First-principles data

HfTiN (Cmmm) by r2SCAN => mean atomic volume 14 A^3/atom
α-quartz germanium oxide by rigid-ion Morse (force field) => mean atomic volume 17 A^3/atom; vs expt.: volume = 13.53 Å³/atom (diffraction)
silver bismuth disulfide(11-20) (R-3m), 4.0 Å thick layer by PW91 => calculated band gap 1.4 eV; vs expt.: bulk AgBiS2 (cubic distorted rocksalt, Fm-3m): optical gap = 0.9 eV (bulk)
ZrMoN<sub>2</sub>(11-20) (P-6m2), 5.9 Å thick layer by PBEsol => vacuum work function 3.8 eV
NaSbSeTe (R3m), (11-20) surface, 6.3 Å film by SCAN => electron affinity 4.0 eV
Pb<sub>3</sub>SnTi<sub>2</sub>O<sub>9</sub> (P1), V<sub>O</sub><sup>0</sup> defect (site 2 of 6), relative to the pure elements, supercell of 45 atoms by PBE (remark: doubtful: it includes the strain energy of another functional's geometry) => E<sub>form</sub> 3.1 eV
In<sub>3</sub>SbBi<sub>2</sub> (Pmm2) by LDA (remark: doubtful) => electronic density of states near the Fermi level (within about 0.4 eV) 0.289 states/eV per atom
PdCd<sub>3</sub>, film with its surfaces parallel to the (111) planes, with a thickness of about 7 Å by PBEsol => electronic density of states near the Fermi level (within about 0.2 eV) 0.444 states/eV per atom
Cd<sub>4</sub>TeS<sub>3</sub> (P-43m) by PBE => mean atomic volume 29 A^3/atom
orthorhombic NiGe (Pnma), (010) surface, 7.0 Å film by PBE => surface energy 1.4 J m⁻²
Pb<sub>5</sub>SSe<sub>4</sub>(010) (Immm), 6.2 Å thick layer by SevenNet-l3i5 (machine-learned potential) => surface energy 0.1 J m⁻²
InGaSSe (R3m) by PBE+D3(BJ) => mean atomic volume 25 A^3/atom
PtS2 (P-3m1) by optB88-vdW (remark: doubtful: it relaxed to a cell whose proportions differ from the given one's by over 8%) => calculated band gap 0.4 eV; vs expt.: band gap = 0.95 eV (layer-type structure)
Na5Cl3Br2 (C2/m), (100) surface, 4.5 Å film by HSE06@PBE => E<sub>vac</sub> − E<sub>VBM</sub> 7.4 eV
Ru<sub>5</sub>Pt<sub>3</sub> (Pmm2), V<sub>Ru</sub><sup>0</sup> defect (site 4 of 5), platinum-rich, 32 atoms/cell by r2SCAN (remark: doubtful: it includes the strain energy of another functional's geometry) => E<sub>form</sub> 1.8 eV
hcp scandium(0001) (P6<sub>3</sub>/mmc), 12.7 Å thick layer by PBEsol => surface energy 1.4 J m⁻²
CSi<sub>3</sub> (P-4m2), As<sub>C</sub> defect, doped with 12.5% arsenic by PBEsol => cell parameter a 3.498 Å, c 4.990 Å, average distance from the dopant site to its 4 nearest neighbors 2.435 Å, relative change in volume per atom 4.420 %
MoW<sub>5</sub>CoIr (Pmm2) by PET-OMat-S (machine-learned potential) => bulk modulus B<sub>0</sub> 276 GPa
YAl<sub>3</sub>N<sub>4</sub> (P3m1), S<sub>N</sub> defect (site 2 of 4), substitution level 1/16 by PBEsol (remark: doubtful: it includes the strain energy of another functional's geometry) => substitution energy 2.2 eV
Ta<sub>3</sub>SeS<sub>5</sub>, isolated sheet by PBEsol (remark: doubtful: the cell and its end members may not have kept one structure) => ΔE<sub>mix</sub> vs. isostructural 2D TaS<sub>2</sub> and 2D TaSe<sub>2</sub> -2.533 meV atom⁻¹
LaSc<sub>7</sub> (P-6m2) by r2SCAN => electronic density of states near the Fermi level (within about 0.4 eV) 1.584 states/eV per atom, highest Γ-point phonon frequency of the simulation cell 207.0 1/cm
HfTiN<sub>2</sub> (P4/mmm) by PBEsol => bulk modulus B<sub>0</sub> 290 GPa
WSTe (R3m), isolated sheet, 2-layer stack by PBE+D3(BJ) => nearest-neighbor distance averaged over all atoms 2.525 Å, thickness between the outermost atoms 9.840 Å, average spacing between neighboring layers 6.432 Å
eta2-AlCu (C2/m), (100) surface, 18.7 Å film by PBEsol => nearest-neighbor distance averaged over all atoms 2.447 Å, film thickness measured between the outermost atomic centers 17.12 Å, shortest interatomic contact 2.380 Å
bismuth oxyselenide(101) (I4/mmm), 3.7 Å thick layer by PBE => E<sub>vac</sub> − E<sub>VBM</sub> 5.1 eV; vs expt.: Bi2O2Se (I4/mmm): ionisation energy = 5.1 eV (n-type, valence band level)
InGa<sub>3</sub>Se<sub>2</sub>S<sub>2</sub> (P3m1), S<sub>Se</sub><sup>0</sup> defect (next to 3 In), relative to the pure elements, supercell of 32 atoms by LDA (remark: doubtful: it includes the strain energy of another functional's geometry) => E<sub>form</sub> -0.4 eV
Ta<sub>3</sub>NbC<sub>2</sub>N<sub>2</sub> (I4/mmm) by r2SCAN => mass density 13.11 g/cm^3, nearest-neighbor distance averaged over all atoms 2.210 Å, cell parameter a 4.431 Å, c 8.873 Å, average distance from Nb to its 6 nearest neighbors 2.222 Å, average distance from Ta to its 6 nearest neighbors 2.215 Å
MoReSe<sub>4</sub> (Cm), isolated sheet, 1 ML by PBE+D3(BJ) => cleavage energy E<sub>cl</sub> 0.6 J m⁻²
cubic ruthenium diselenide(001), 5.9 Å thick layer by PBE => electron affinity 4.3 eV
Sn2SiGe3 (P3m1), neutral Ge interstitial, 24-atom cell by r2SCAN => electronic density of states near the Fermi level (within about 0.4 eV) 0.145 states/eV per atom
HfNCl (Pmmn), neutral Cl-on-N antisite, 24-atom cell, from the pure elements by MACE-MPA-0+D3(BJ) (machine-learned potential) => E<sub>form</sub> 0.7 eV
CsRbO<sub>2</sub>(100) (Imm2), 10.5 Å thick layer by PBE (remark: doubtful: it includes the strain energy of another functional's geometry) => surface energy 0.3 J m⁻²